formula & space group & case & expt. & functional & remark & result \\
\hline
Se$_{8}$Sn$_{2}$TaV & No. 2 & - & - & rVV10 & - & energy of formation -0.46 eV/atom \\
ordered W$_{0.375}$Mo$_{0.625}$ & No. 99 & neutral point defect $\mathrm{H_{i}}$, 32-atom simulation cell, W-rich chemical potentials & - & SevenNet-l3i5 (machine-learned potential) & - & defect formation energy 0.46 eV \\
Ag$_{4}$Cu$_{2}$Fr$_{2}$STe$_{3}$ & No. 8 & - & - & DFT-PBEsol & - & energy of formation -0.28 eV/atom \\
AgF2 & I4/mcm & - & AgF2 (Pbca): formation enthalpy = -360.1 kJ/mol (at 298 K, from a thermochemical table) & DFT-r2SCAN & - & energy of formation -1.31 eV/atom \\
thortveitite-type indium pyrosilicate & - & point defect $\mathrm{Te_{In}}$, 1/10 substitution & - & DFT-PBEsol & - & substitution energy 4.05 eV \\
Co$_{2}$Sb$_{3}$ & No. 167 & neutral point defect $\mathrm{Sb_{i}}$, 30 atoms per supercell & - & PBEsol+DMFT & - & largest lasting moment of a d shell in the paramagnet 0.159 μB; largest instantaneous moment of a d shell 1.347 μB \\
BFe$_{2}$Ni & No. 62 & (010) facet, slab thickness = 9.8 Å & - & DFT (LDA) & - & net moment 1.08 μB/atom \\
Fe$_{2}$Ir$_{9}$Ni & No. 123 & point defect $\mathrm{Pd_{Ni}}$, 1/4 substitution & - & DFT-PBEsol & doubtful & density of states within about 0.4 eV of the Fermi level 1.171 states/eV per atom; spin polarisation near the Fermi level 8.05 %; largest spin moment on one atom 2.188 μB \\
Mn$_{3}$RhTe$_{8}$ & No. 166 & free-standing 2D crystal, 2-layer & - & DFT-PBEsol & - & density of states within about 0.2 eV of the Fermi level 0.401 states/eV per atom; spin polarisation near the Fermi level 32.74 %; largest spin moment on one atom 3.563 μB \\
Ca4Zn3In & Fmmm & - & - & DFT-PBEsol & - & calculated band gap 0.00 eV \\
tungstia & No. 221 & point defect $\mathrm{Pt_{W}}$, x_Pt = 11.1% & undoped WO3 (P21/c): band gap = 2.75 eV & DD-PBE0 & doubtful: the moment doesn't fit the electron count, so bands are partly filled on this k-mesh & calculated widest gap near the Fermi level 2.198 eV; calculated gap between filled and empty levels 0.000 eV; net spin moment of the cell 0.999 μB; largest spin moment on one atom 0.082 μB \\
AsGa$_{3}$In$_{3}$Sb$_{5}$ & No. 8 & neutral point defect $\mathrm{In_{Ga}}$ (next to 4 Sb), pure-element reservoirs, 36-atom supercell & - & DFT-r2SCAN & - & defect formation energy -0.10 eV \\
AuBi$_{3}$Cu$_{5}$Sn$_{3}$ & No. 156 & neutral point defect $\mathrm{Sn_{Cu}}$ (site 5 of 5), pure-element reservoirs, 36-atom supercell & - & DFT-HSE06 & doubtful: it includes the strain energy of another functional's geometry & defect formation energy 0.87 eV \\
Cd$_{6}$S$_{2}$SeTe$_{3}$ & No. 156 & neutral point defect $\mathrm{Se_{Te}}$ (site 2 of 3), 36 atoms per supercell & - & DFT-HSE06 & - & calculated widest gap near the Fermi level 0.920 eV; calculated gap between filled and empty levels 0.920 eV \\
CGe$_{2}$Si$_{13}$ & No. 8 & neutral point defect $\mathrm{V_{Si}}$ (site 10 of 13), pure-element reservoirs, 32-atom supercell & - & DFT-PBEsol & doubtful: a label or description may not fit the structure that was computed & defect formation energy 2.46 eV \\
CsCu$_{4}$Se$_{3}$ & No. 123 & - & - & DFT-HSE06 & - & density of states within about 0.4 eV of the Fermi level 0.338 states/eV per atom \\